Simulation summary

formula & symmetry & system & functional & remark & result & lab value \\
\hline
CoRu3 & Imm2 & -3% uniaxial deformation along [010] & LDA & - & N(E) within ~0.2 eV of E_F 1.081 states/eV per atom; average Fermi velocity 3.778 10⁵ m/s; near-E_F spin polarization 5.04 %; largest local spin magnetic moment μ_spin 0.328 μ_B & - \\
Al2GaInN4 & I-42m & - & GGA-PBE & - & density 5.049 g cm⁻³; avg. NN distance r_NN 1.959 Å & - \\
Zn2MgO3 & Cm & - & GGA-PBE & - & shortest center-to-vertex distance in the Zn coordination polyhedron 1.998 Å; maximum distance from Zn to its first-shell neighbors 2.022 Å & - \\
LaRbF4 & R-3m & +0.8% biaxial strain parallel to (0001) & LDA & doubtful & hole eff. mass (directional harmonic avg.) 3.778 mₑ & - \\
HfSiS & P4/nmm & - & GGA-PBEsol & - & Hill-averaged shear modulus G_H 99.44 GPa; Young's modulus (Voigt–Reuss–Hill average) 243.3 GPa; elastic modulus C11 266.1 GPa; elastic modulus C12 94.49 GPa; elastic modulus C13 83.17 GPa; elastic modulus C33 266.5 GPa & - \\
V2SSe3 & P3m1 & - & PBE+D3(BJ) & - & net magnetization 0.28 μB/atom & - \\
LaNaPI & P4/mmm & - & GGA-PBE & - & min. optical phonon freq. at Γ (imag. as negative) -66.60 cm-1 & - \\
Zn4MgSSe4 & Imm2 & - & GGA-PBEsol & - & density 4.689 g cm⁻³; avg. NN distance r_NN 2.425 Å; lattice parameter a 3.981 Å; b 3.995 Å; c lattice constant 28.22 Å; Zn-site bond length averaged over the 4 nearest neighbours 2.431 Å & - \\
NbCl2Br2 & Cm & at 6 GPa & PBE0@PBE & - & computed direct gap E_g,dir 2.404 eV & - \\
TaVC2 & P4/mmm & - & GGA-PBEsol & - & bulk elastic modulus 328 GPa & - \\
VTiHfN3 & P3m1 & +1.6% biaxial strain parallel to (10-10) & GGA-PBE & - & volume 10.3 Å^3/atom & - \\
In3ScB3 & R3m & - & PET-OMat-S (machine-learned potential) & - & volume 21.2 Å^3/atom & - \\
YInAlN3 & P3m1 & - & GGA-PBEsol & without LO-TO splitting & highest optical phonon frequency at Γ 628 cm-1 & - \\
LuYLa2O6 & Pm & constrained to the La2YScO6 lattice & GGA-PBE & doubtful & hole eff. mass (directional harmonic avg.) 2.403 mₑ & - \\
Co3PtPd8Ni4 & R3m & at 8 GPa & GGA-PBEsol & - & volume 12.6 Å^3/atom & - \\
Zn4Te2SSe & P1 & - & GGA-PBEsol & - & density 5.406 g cm⁻³; avg. NN distance r_NN 2.442 Å; lattice parameter a 8.169 Å; b 8.169 Å; c lattice constant 9.140 Å & - \\
NbTaK2O6 & Pmm2 & - & WC & doubtful: it includes the strain energy of another functional's geometry & E_f -2.85 eV per atom & - \\
NiPd2RuGe2 & P-4m2 & -0.5% biaxial strain parallel to (001) & GGA-PBE & - & N(E) within ~0.2 eV of E_F 0.751 states/eV per atom & - \\
Hf2GeSiO8 & Cmmm & - & GGA-PBEsol & - & E_f -2.86 eV per atom & - \\
LiHF2 (lithium hydrogen fluoride) & P4/mmm & - & GGA-PBEsol & - & N(E) within ~0.2 eV of E_F 0.633 states/eV per atom; average Fermi velocity 1.782 10⁵ m/s & - \\
Ni2SbO5 & I4_1/amd & - & PBE+U & - & net magnetization 0.38 μB/atom & - \\
BN (boron nitride) & Fmm2 & +0.75% biaxial strain parallel to (010) & LDA & - & computed direct gap E_g,dir 4.359 eV & BN (hexagonal (layered), P63/mmc): smallest direct gap 6.42 eV (film, 300 K, photocurrent excitation spectroscopy) \\
SnCo & Pm-3m & - & PET-OMat-S (machine-learned potential) & - & E_f 0.14 eV per atom & SnCo (P6/mmm): formation enthalpy -7 kcal/mol, or -0.152 eV/atom (298 K) \\
LiV2O4 & Fd-3m & -4.5% uniaxial strain along [001] & CHGNet 0.3.0 (machine-learned potential) & - & volume 10.7 Å^3/atom & unstrained LiV2O4 (Fd-3m): volume 10.00 Å³/atom (295 K, diffraction) \\
Co3Fe3Mn2 & Pmm2 & +1.2% uniaxial deformation along [100] & GGA-PBEsol & doubtful & N(E) within ~0.2 eV of E_F 1.240 states/eV per atom; near-E_F spin polarization 18.62 %; largest local spin magnetic moment μ_spin 1.616 μ_B; E_strain 1.673 meV atom⁻¹; tension-positive uniaxial stress 4.539 GPa & - \\
W4Ta3 & C2/m & - & GGA-PBEsol & - & density 18.50 g cm⁻³; avg. NN distance r_NN 2.756 Å; lattice parameter a 9.584 Å; b 4.532 Å; c lattice constant 5.310 Å; β (conventional cell) 95.91 ° & - \\
La5YO9 & Cm & -1.2% biaxial strain in the (010) plane & GGA-PBEsol & - & maximum distance from O to its first-shell neighbors 3.159 Å; lattice strain Δd/d_0 of the (010) planes 1.210 % & - \\
SnZn2SiO6 & R3 & - & GW (G₀W₀@PBEsol) & - & computed E_gap 3.49 eV & - \\
TiRuP & P-62m & at 2 GPa & GGA-PBEsol & - & lattice parameter a 6.191 Å; c lattice constant 3.618 Å; density 7.463 g cm⁻³; avg. NN distance r_NN 2.436 Å; P-site bond length averaged over the 9 nearest neighbours 2.494 Å & TiRuP (P-62m) at ambient pressure: a = 6.303, c = 3.567 Å \\
TiZr2O6 & P-3m1 & - & GGA-PBE & - & volume 10.6 Å^3/atom & - \\
NiFe7B4 & Amm2 & at 2.5 GPa & optB86b-vdW & - & computed E_gap 0.00 eV & - \\
pyrochroite H2MnO2 & P-3m1 & - & rev-vdW-DF2 & not the ground state & min. optical phonon freq. at Γ (imag. as negative) 219.8 cm-1 & - \\